First-principles data

monoclinic CdInGaGeN4 in Pc by r2SCANh (remark: without LO-TO splitting) → top zone-centre optical mode 762 cm-1
tetragonal KBa2SiO4F in I4/mcm by r2SCAN meta-GGA (remark: without LO-TO splitting) → top zone-centre optical mode 897 cm-1
orthorhombic LaNF2 in Immm by r2SCANh (remark: without LO-TO splitting) → top zone-centre optical mode 1554 cm-1
marcasite LiO2 by r2SCAN meta-GGA (remark: without LO-TO splitting) → top zone-centre optical mode 1232 cm-1
tetragonal La2Ag2Ti3O10 in I4/mmm by r2SCAN meta-GGA (remark: without LO-TO splitting) → top zone-centre optical mode 866 cm-1
monoclinic GeB2As4O11 in C2 by HSE06 hybrid DFT (remark: without LO-TO splitting) → top zone-centre optical mode 1392 cm-1
tetragonal CuBe2BS4 in I-42m by r2SCAN meta-GGA (remark: without LO-TO splitting) → top zone-centre optical mode 664 cm-1
trigonal Si19As6H6F4 in P3 by r2SCAN meta-GGA (remark: without LO-TO splitting) → top zone-centre optical mode 2230 cm-1
Na2SnGeI3Br3 in P21/m by r2SCAN+rVV10 (remark: without LO-TO splitting) → top zone-centre optical mode 205 cm-1
Tl2BaO4 in I4/m by r2SCANh (remark: without LO-TO splitting) → top zone-centre optical mode 636 cm-1
orthorhombic CdTiO3 in Pna21 by r2SCANh (remark: without LO-TO splitting) → top zone-centre optical mode 803 cm-1; vs expt.: CdTiO3 (R-3): highest zone-centre phonon = 694 cm⁻¹ (powder, Raman spectroscopy)
rhombohedral Zn2Ti3O8 in R32 by r2SCANh (remark: without LO-TO splitting) → top zone-centre optical mode 735 cm-1